DFT results

formula & space group & case & theory & remark & result & measured \\
\hline
NiBr2 & - & 2D sheet & PBE & - & net magnetic moment 0.67 μB/atom & - \\
rhombohedral TiBaO3 & R3m & (0001)-plane biaxial strain: +2%, cell clamped out of plane & PET-OMat-S (machine-learned potential) & - & energy relative to the unstrained cell 8.659 meV/atom; mean in-plane stress, positive in tension 4.814 GPa & - \\
LiAsO2 & P3m1 & - & PBE+D3(BJ) & - & formation energy -1.41 eV/atom & - \\
Si6Ge5Sn & P3m1 & - & rev-vdW-DF2 & doubtful: it includes the strain energy of another functional's geometry & formation energy 0.08 eV/atom & - \\
CoRuSi4 & R-3m & 20 GPa & PBEsol & - & change in volume -8.396 % & - \\
InBP2 & R3m & - & PET-MAD-S 1.6 (machine-learned potential) & - & formation energy 0.02 eV/atom & - \\
HfZn2GeO6 & R3 & - & HSE06@PBE & - & computed smallest direct gap 4.643 eV & - \\
Al2B4N3P3 & Amm2 & - & LDA & - & formation energy -0.41 eV/atom & - \\
La11Ni4Hg9 & Cmmm & - & PBE & - & formation energy -0.48 eV/atom & - \\
ordered CdSe0.5Te0.5 & P-4m2 & - & PBE & - & bulk modulus 40 GPa & - \\
GaAlSc2O6 & Cm & 12 GPa & PBEsol & - & mean electron effective mass 0.65 m_e & - \\
Zr5SnN8 & F-43m & - & PET-OMat-S (machine-learned potential) & - & longitudinal speed of sound in a polycrystal 7.044 km/s; transverse speed of sound in a polycrystal 3.695 km/s; elastic Debye temperature 513.5 K & - \\
Zn2InAl3O8 & R-3m & - & PBEsol & - & computed smallest direct gap 2.899 eV & - \\
Pt8Ni3Co & Pm-3m & - & PBEsol & - & formation energy 0.28 eV/atom & - \\
hexagonal WSi2 & P6_222 & (11-20)-plane biaxial strain: +2%, cell clamped out of plane & r²SCAN & without LO-TO splitting & highest zone-center phonon frequency 397 cm-1 & WSi2 (I4/mmm): highest zone-centre phonon = 450 cm⁻¹ (film, Raman scattering) \\
InB4AsSb4 & R3m & - & AM05 & - & density of states within about 0.2 eV of the Fermi level 0.231 states/eV per atom & - \\